La₂AsTe [R-3m, rhombohedral] was studied in DFT-r2SCAN, where its average DOS within approximately ±0.4 eV of the Fermi level equals 0.426 states/eV per atom.
Within DFT-r2SCAN, ZrTiWSi₂ [Cmmm, orthorhombic] is found to have a Zr–neighbour distance averaged over the 6 closest atoms of 2.724 Å.
A Mg dopant on a Cu site in SrCuTaS₄ [P2₁/m, monoclinic] (1 in 4) was studied in MACE-MPA-0 (machine-learned potential), where its energy of substitution equals -1.22 eV.
A neutral In monovacancy (site 2 of 3) in ordered In₀.₇₅Ga₀.₂₅P [I2₁2₁2₁, orthorhombic] (32-atom cell) was studied in HSEsol, where its calculated largest gap near E_F equals 1.183 eV and its calculated energy gap between occupied and unoccupied states equals 0.000 eV. As measured, In0.75Ga0.25P (P63mc) has a band gap of 1.6 eV (nanostructure, 10 K, photoluminescence assigned to band-to-band emission).
WTiO₄ [Pmc2₁, orthorhombic] was studied in OFR2 (remark: doubtful: it includes the strain energy of another functional's geometry), where its formation energy from the elements equals -2.31 eV atom⁻¹.
Within DFT-r2SCAN, Cs2AsPS6 [Imm2] is found to have a Voigt–Reuss–Hill shear modulus of 4.92 GPa, an aggregate Young's modulus Y (VRH) of 12.51 GPa, a ΔH_mix relative to CsPS₃ (Immm) and CsAsS₃ (Immm) of 1.215 meV per atom, a Poisson's ratio from the Hill-averaged bulk and shear moduli of 0.272, an aggregate compressional wave velocity V_P of 2.317 km/s and a transverse acoustic velocity v_T in polycrystalline form of 1.296 km/s.
A S dopant on an O site (2-fold site) in weberite Ca₂Sb₂O₇ (1 in 28) was studied in DFT-HSE06, where its calculated largest gap near E_F equals 3.321 eV and its calculated energy gap between occupied and unoccupied states equals 3.321 eV. When undoped Ca2Sb2O7 (orthorhombic, Imma) is measured, the band gap is 4.5 eV (powder, UV-vis diffuse reflectance).
Within DFT-r2SCAN, LuNi4Cd [F-43m] is found to have an average DOS within approximately ±0.4 eV of the Fermi level of 0.792 states/eV per atom.
A (110)-oriented film of Ti₄MnIr (about 8 Å thick, with Cu for the outermost Ir) was studied in DFT-HSE06, where its average DOS within approximately ±0.2 eV of the Fermi level equals 0.541 states/eV per atom.
Within DFT-PBEsol, CrB-type YGe (100) [Cmcm, orthorhombic] (10.6 Å film) is found to have a surface energy σ of 1.68 J/m².
YZr₄N₄ (001) [I4/m, tetragonal] (6.8 Å film) was studied in r2SCAN+D3(BJ)-ATM, where its E_vac − E_F equals 2.22 eV.
A Mn dopant on a Ru site (next to 11 Cu and 1 Ru) in Ru₃Cu₈ [C2/m, monoclinic] (1 in 9) was studied in DFT-PBEsol, where its average DOS within approximately ±0.4 eV of the Fermi level equals 0.933 states/eV per atom, its DOS spin polarization near E_F equals 4.15 %, its cell spin magnetic moment equals 3.272 Bohr magnetons and its maximum atom-resolved spin moment equals 3.300 Bohr magnetons.
Within HSE03, Zr₄GeC₂As (11-20) [P-6m2, hexagonal] (8.4 Å film) is found to have an E_vac − E_F of 3.49 eV.
Within r2SCAN+rVV10, a B dopant on a N site (next to 3 Ta and 3 V) in Ta₂NbVN₄ [P-6m2, hexagonal] (1 in 16) is found to have an energy of substitution of 3.24 eV.
Hf₃Pt₂NiAl₃ [P-62m, hexagonal] was studied in OFR2, where its atomic volume equals 16.5 Å³ per atom.
MgYPd [Pnma, orthorhombic] was studied in PET-MAD-S 1.6 (machine-learned potential), where its Voigt–Reuss–Hill shear modulus equals 21.37 GPa, its aggregate Young's modulus Y (VRH) equals 57.69 GPa, its Poisson's ratio from the Hill-averaged bulk and shear moduli equals 0.350, its aggregate compressional wave velocity V_P equals 4.072 km/s, its transverse acoustic velocity v_T in polycrystalline form equals 1.957 km/s and its Debye temperature from elastic wave velocities equals 234.5 K.
Within DFT-PBEsol, an In dopant on a Sr site (5-fold site) in Sr₃Sn₂O₇ [Cmcm, orthorhombic] (1 in 6) (remark: doubtful) is found to have a cell spin magnetic moment of 0.248 Bohr magnetons and a maximum atom-resolved spin moment of 0.069 Bohr magnetons.
MgY₈S₄ (101) [I4/m, tetragonal] (11.0 Å film) was studied in DFT-PBEsol, where its E_vac − E_F equals 3.06 eV.
Within DFT-HSE06, a (100)-oriented film of ScNiC₂ (about 8 Å thick) is found to have an average DOS within approximately ±0.2 eV of the Fermi level of 0.272 states/eV per atom.
A neutral S monovacancy (site 2 of 2) in Zr₂TiMnS₆ [R3, rhombohedral] (30-atom cell) was studied in DFT-r2SCAN, where its average DOS within approximately ±0.4 eV of the Fermi level equals 0.450 states/eV per atom, its DOS spin polarization near E_F equals -19.47 %, its cell spin magnetic moment equals 11.24 Bohr magnetons and its maximum atom-resolved spin moment equals 4.076 Bohr magnetons.
Within DFT-r2SCAN, Pd₈Si₂P [P-1, triclinic] is found to have a lattice parameter a of 4.021 Å, a lattice parameter b of 5.596 Å and a c-axis lattice parameter of 7.611 Å.
LaIr₂Ge [I4₁/amd, tetragonal] was studied in DFT-r2SCAN, where its lattice parameter a equals 4.192 Å and its c-axis lattice parameter equals 36.06 Å.
Within DFT-PBEsol, a Sn dopant on a Sb site (8-fold site) in SrMnSb₂ [P4/nmm, tetragonal] (1 in 16) (remark: not the ground state; doubtful) is found to have an energy of substitution of 0.39 eV.
Within DFT-r2SCAN, ordered Ga₂Si₀.₅Ge₀.₅Te [I-4, tetragonal] is found to have an electron effective mass m* of 0.15 m_e.
Within DFT-r2SCAN, a Hf dopant on a Nb site in NbRhCu₄ [F-43m, cubic] (1 in 4) is found to have an energy of substitution of -1.13 eV.
A (10-10)-oriented film of Rb₂LiCrI₆ (about 14 Å thick (on the ordered crystal's own axes), with Cl for the outermost I) was studied in SOGGA, where its electron affinity (EA) equals 3.84 eV.
Within PET-OMat-S (machine-learned potential), a neutral Si-on-Sn antisite (next to 4 Ge) in SnGe₄Si [Pm, monoclinic] (24-atom cell, from the pure elements) is found to have an E_form of -0.01 eV.
A Ga dopant on a Mo site (6-fold site) in Mo₃B₂ [P4/mbm, tetragonal] (1 in 18) was studied in HSE12s, where its average DOS within approximately ±0.4 eV of the Fermi level equals 0.375 states/eV per atom.
Within DFT-r2SCAN, Ta₄PdIr₁₁ [Amm2, orthorhombic] (close pair) is found to have an average DOS within approximately ±0.4 eV of the Fermi level of 0.369 states/eV per atom.
A neutral Pb-on-Sc antisite in Heusler ScPd₂Pb (32-atom cell, from the pure elements) was studied in DFT-PBEsol, where its E_form equals 2.35 eV.
A Ge dopant on a B site in RbBC₄N₄ [I4₁/a, tetragonal] (1 in 4) was studied in BEEF-vdW, where its cell spin magnetic moment equals 1 Bohr magnetons.
Within DFT-PBEsol, SrCuZn2Ga [Imm2] is found to have a min. optical phonon freq. at Γ (imag. as negative) of 78.43 cm^-1.